DFT results

BaSr₂MgSi₂O₈(101̄0) slab [P3̄m1]
functional: r²SCAN
surface formation energy: 1.2 J/m^2

K₂Mg₃S₄ [P2/c]
functional: r2SCAN+rVV10
E_form: -1.6 eV/atom

AgCoF₆ [P1̄]
functional: r2SCAN+U
maximum magnetic moment on an individual atom: 2.97 Bohr magnetons
magnetisation μ0M: 0.00 T
E(lowest non-FM order) − E(FM): -3 meV per magnetic atom

chromium orthoniobate [I4₁md]
functional: r²SCAN
shear modulus: 107 GPa
Young's modulus: 278 GPa
experimental value: CrNbO4 (alloy, P42/mnm): shear modulus = 100 GPa, Young's modulus = 253 GPa